First-principles data

Formula  Symmetry  Theory  V/N [Å^3/atom]  experimental value
Ba₂AlSn₂F₁₁  P3₂, No. 145  r²SCAN  16.1  -
Pt2CuSi4  R-3m  r²SCAN  15.5  -
Pd₃Te  I4̄, No. 82  r2SCAN+rVV10  17.2  -
KLiSn  I4/mmm, No. 139  r²SCAN  32.8  -
Li5MgIn2  P42/mcm  r²SCAN  18.9  -
Ba₂SrMoO₆  P2₁/c, No. 14  r2SCANh  15.7  -
NaBiGeTe3  P3m1  r2SCAN+rVV10  30.4  -
BaMnO₂I  Cmcm, No. 63  r2SCAN+U  24.2  -
Cu2CdSiS4  Pmn21  HSE  19.5  volume = 19.24 Å³/atom (diffraction)
HfCuGa  P6₃/mmc, No. 194  r²SCAN  16.0  -
Hg₂BeTe₃  Cmc2₁, No. 36  r2SCAN+rVV10  29.8  -
α-anhydrous magnesium sulfate  -  r²SCAN  11.0  volume = 11.03 Å³/atom (300 K, diffraction)